NiFeN (P4/mmm) by r2SCAN -> enthalpy of formation -0.03 eV per atom
ordered SbTe₀.₅S₂.₅ (Cmcm) by r2SCAN+rVV10 -> enthalpy of formation -0.08 eV per atom
cotunnite HfO₂ by r2SCAN -> enthalpy of formation -3.69 eV per atom [observed: HfO2 (monoclinic, P21/c): formation enthalpy = -1144.7 kJ/mol (298 K)]
Mn(AsF₆)₂ (I4̄2d) by r2SCAN+U -> enthalpy of formation -2.44 eV per atom
AuSb₂F₁₂ (P1̄) by r2SCAN+rVV10 -> enthalpy of formation -2.17 eV per atom
LiFeP (P4/nmm) by r2SCAN -> enthalpy of formation -0.60 eV per atom
ordered Ba₀.₈₇₅Sr₀.₁₂₅TiO₃ (I4mm) by r2SCAN -> enthalpy of formation -3.41 eV per atom
CaMgP₂O₇ (P1̄) by r2SCAN -> enthalpy of formation -2.89 eV per atom
Ba2Sr2As2O (I4/mmm) by r2SCAN+rVV10 -> enthalpy of formation -1.91 eV per atom
Sr2ScRuO6 (Fm-3m) by r2SCAN -> enthalpy of formation -2.77 eV per atom
PtGeS (Pca2₁) by r2SCAN -> enthalpy of formation -0.68 eV per atom
spinel CuCr₂S₄ by r2SCAN -> enthalpy of formation -0.89 eV per atom
PrPdP (P6₃/mmc) by r2SCAN -> enthalpy of formation -1.37 eV per atom
kieserite-type NiSeO₄·H₂O by r2SCAN+U -> enthalpy of formation -1.06 eV per atom
PrPO4 (P21/c) by r2SCAN -> enthalpy of formation -3.25 eV per atom [observed: formation enthalpy = -1983 kJ/mol (powder, 298 K, oxide melt solution calorimetry)]
Bi₃TaO₇ (P1̄) by r2SCAN -> enthalpy of formation -1.92 eV per atom
BaCrO₄ (Pnma) by r2SCAN -> enthalpy of formation -2.58 eV per atom [observed: formation enthalpy = -1428 kJ/mol, or -2.4667 eV/atom (298 K)]
K₂Mn₃V₂O₈(OH)₂ (C2/m) by r2SCAN+U -> enthalpy of formation -2.14 eV per atom
Ag₂HgSiTe₃Se (Cm) by r2SCAN+rVV10 -> enthalpy of formation -0.14 eV per atom
ordered SrSe₀.₂₅S₀.₇₅ (C2/m) by r2SCAN+rVV10 -> enthalpy of formation -2.46 eV per atom
LiSr3TaO6 (R-3c) by r2SCAN -> enthalpy of formation -3.08 eV per atom
FeOSe (P21/c) by r2SCAN -> enthalpy of formation -0.58 eV per atom
AgMg₂InS₄ (Cm) by r2SCAN -> enthalpy of formation -1.09 eV per atom
CuC₂S₂O₆F₆ (P1̄) by r2SCAN+rVV10 -> enthalpy of formation -1.47 eV per atom
ordered Ba₀.₂₅Sr₀.₅Ca₀.₂₅Se (P2/m) by r2SCAN+rVV10 -> enthalpy of formation -2.34 eV per atom
BaNbF₇ (P2₁/m) by r2SCAN -> enthalpy of formation -3.74 eV per atom
Ca₄Cu₃Zn₂P₅ (P6₃/mmc) by r2SCAN -> enthalpy of formation -0.94 eV per atom
Na2Al2O(BO3)2 (P-31c) by r2SCAN -> enthalpy of formation -2.77 eV per atom
ordered Sn₀.₅Si₀.₅PO₄ (C2/m) by r2SCAN -> enthalpy of formation -2.32 eV per atom
BaMgSiO₄ (P6₃) by r2SCAN -> enthalpy of formation -3.16 eV per atom
Sr2MnTiO6 (Fm-3m) by r2SCAN+U -> enthalpy of formation -3.01 eV per atom
BaP2O6 (P21/c) by r2SCAN -> enthalpy of formation -2.74 eV per atom